{"compound": "Cs2PSe5", "space_group": "P-1", "method": "r2SCAN+rVV10", "formation enthalpy [eV atom⁻¹]": -0.78}
{"compound": "chekhovichite (Bi2Te2O5(TeO3)2)", "method": "G0W0 with spin-orbit coupling", "theoretical band gap [eV]": 4.22}
{"compound": "rhombohedral Bi2Te3", "space_group": "R-3m", "system": "(0001) surface", "observed": "Bi2Te3 (R-3m): ionisation energy = 5.3 eV (photoemission threshold), electron affinity = 5.2 eV", "method": "r2SCAN+rVV10", "semilocal IP [eV]": 5.25, "E_vac − E_CBM (semilocal DFT) [eV]": 4.52}
{"compound": "C14 SrMg2", "space_group": "P6_3/mmc", "method": "GGA-PBEsol", "B_0 [GPa]": 27}
{"compound": "monoclinic GeP", "space_group": "C2/m", "observed": "band gap = 0.9 eV", "method": "QSGW with the vertex", "quasiparticle band gap from QSGW including vertex corrections [eV]": 1.25, "vertex-corrected QSGW direct band gap [eV]": 1.42}
{"compound": "Fe8Al3", "space_group": "R-3m", "method": "r²SCAN", "theoretical density [g/cm^3]": 6.55, "energy relative to the most stable decomposition products [meV per atom]": 25, "cohesive energy [eV atom⁻¹]": 4.55, "density of states at the Fermi level [per eV per atom]": 0.73}
{"compound": "Y2Sc2O", "space_group": "P4/mmm", "system": "(111) facet", "method": "r²SCAN", "surface energy γ [J/m²]": 1.20}
{"compound": "gadolinium scandate (GdScO3)", "space_group": "Ibca", "system": "ion: Cu, by: interstitial, directions: 1", "method": "r2SCAN (on a learned potential's structures, which DFT didn't relax again where its forces were small, with any size correction from that potential's own relaxations)", "E_m (Cu_i, lowest-barrier path) [eV]": 0.688}